First-principles data

We ran PBEsol+SOC on hexagonal RbY2AgS4 [P-6m2] and found that its CBM effective mass is 0.68 m0.
When open-framework Si (Si24) ((010) biaxial strain, ε = +1%) is calculated with PBEsol, the elastic strain energy is 2.184 meV per atom and the mean in-plane normal stress in the tension-positive convention is 1.649 GPa.
When Cd2Zn5STe6 [R3m] is calculated with r2SCAN, the CBM effective mass is 0.16 m0.
We ran BLYP on tetragonal HfZrO4 [P-42_1m] and found that its enthalpy of formation is -3.74 eV atom⁻¹.
We ran HSE06 on monoclinic Si4GeSn3 [P2] (remark: doubtful) and found that its computed Eg is 0.28 eV.
We ran PBEsol on tetragonal Hf4GaSi [I422] and found that its frequency of the lowest Γ-point optical mode (negative values denote imaginary frequencies) is 86.02 cm⁻¹, its phonon contribution to the basal-plane electrical resistivity at room temperature is 42.20 μΩ·cm, its c-axis ρe-ph at room temperature is 17.70 μΩ·cm, its electron-phonon coupling constant λ is 0.357 and its electron mean free path at room temperature is 5.026 nm.
We ran PET-OMAD-S+D3(BJ) (machine-learned potential) on rhombohedral GaAl4N5 [R3m] and found that its arithmetic mean of the Voigt and Reuss shear moduli is 112.0 GPa, its Young's modulus (Voigt–Reuss–Hill average) is 282.9 GPa, its C11 is 383.4 GPa, its C12 is 124.8 GPa, its C13 is 90.59 GPa and its C33 is 414.7 GPa.
When rhombohedral Hg3Zn2S4Te [R3m] is calculated with PET-MAD-S 1.6 (machine-learned potential), the frequency of the lowest Γ-point optical mode (negative values denote imaginary frequencies) is 19.60 cm⁻¹.
We ran r2SCAN on LaIr2Ga2 [I4/mmm] and found that its C33 is 183.1 GPa, its C44 is 57.49 GPa, its Poisson's ratio (Voigt–Reuss–Hill average) is 0.298, its longitudinal sound speed in the polycrystalline material is 4.205 km/s, its transverse sound velocity vt of the polycrystalline aggregate is 2.257 km/s and its ΘD (elastic) is 282.0 K.
When tetragonal ScZrIn6 [P4/mmm] is calculated with PBEsol, the frequency of the lowest Γ-point optical mode (negative values denote imaginary frequencies) is 67.84 cm⁻¹, the phonon contribution to the basal-plane electrical resistivity at room temperature is 18.11 μΩ·cm, the c-axis ρe-ph at room temperature is 15.00 μΩ·cm, the electron-phonon coupling constant λ is 0.356 and the electron mean free path at room temperature is 10.08 nm.
When delta′-Ti2N is calculated with HSE12s, the volume is 12.3 Å^3/atom. As measured, it has a volume of 12.58 Å³/atom (diffraction).
We ran HSE06 on rhombohedral GaSbAs2 [R-3m] and found that its enthalpy of formation is 0.02 eV atom⁻¹.
We ran vdW-DF2 on Cu2Bi2O2SSe [P4mm] and found that its enthalpy of formation is -0.76 eV atom⁻¹.
When monoclinic MgZn3S2Te2 [C2] (uniaxial strain ∥ [100]: -0.8%) is calculated with HSE06, the volume is 24.9 Å^3/atom.
When monoclinic HfO2 is calculated with mBJ, the computed Eg is 5.71 eV. When HfO2 (P21/c) is measured, the band gap is 5.8 eV (monoclinic).
We ran LDA on wurtzite CdTe [P6_3mc] ([11-20]–[1-100] shear strain: +4.5%) and found that its frequency of the lowest Γ-point optical mode (negative values denote imaginary frequencies) is 24.55 cm⁻¹.
When monoclinic Gd3KNa2S6 [C2/m] is calculated with v2-sregTM, the maximum local spin moment is 6.793 Bohr magnetons.
When O3-NaCoO2 is calculated with PBEsol (remark: doubtful), the computed smallest direct gap is 0.922 eV.
When monoclinic Sr6Ir3ZnCd2 [Cm] is calculated with r2SCAN, the volume is 34.9 Å^3/atom.
When cubic CuAuSn [F-43m] is calculated with r2SCAN, the ρ is 10.48 g/cm3, the ⟨dNN⟩ is 2.692 Å, the unit-cell parameter a is 6.217 Å and the average distance from the Cu site to its 4 nearest neighbors is 2.692 Å.
We ran PBEsol on SrCa2As2 [P-3m1] and found that its C13 is 28.74 GPa, its C33 is 44.17 GPa, its C44 is 32.45 GPa, its Poisson's ratio (Voigt–Reuss–Hill average) is 0.268, its longitudinal sound speed in the polycrystalline material is 4.387 km/s and its transverse sound velocity vt of the polycrystalline aggregate is 2.469 km/s.
When tetragonal K2AsF5 [I4mm] is calculated with PBEsol (remark: doubtful: two programs disagree under PBEsol), the Poisson's ratio (Voigt–Reuss–Hill average) is 0.330.
We ran LDA on CdCoSnSe4 [I-4] (remark: not the ground state) and found that its maximum local spin moment is 2.101 Bohr magnetons.
When AgMn2InTe4 [I-42m] (-0.75% biaxial strain in the (001) plane) is calculated with r2SCAN, the net magnetization is 0.00 Bohr magnetons per atom.